Calculated properties

ordered Cd0.25Hg0.25Zn0.5S (Cm, monoclinic), [010] axis strained by +1.5%, remaining dimensions unchanged / MACE-MPA-0+D3(BJ) (machine-learned potential) / energy relative to the unstrained cell: 1.456 meV/atom / uniaxial stress, positive in tension: 1.370 GPa
sphalerite (ZnS), under uniaxial strain of -1% in the [001] direction / r2SCANh / calculated smallest direct gap: 3.363 eV [experimental value: unstrained ZnS (β, F-43m): band gap = 3.54 eV (300 K)]
AlB2-type TiB2 / WC / volume: 8.4 Å³ per atom [experimental value: volume = 8.59 Å³/atom (diffraction)]
CuAu2Hf (P4/mmm, tetragonal) / r²SCAN / density of states within about 0.2 eV of the Fermi level: 0.609 states/eV per atom / mean Fermi velocity: 4.733 10⁵ m/s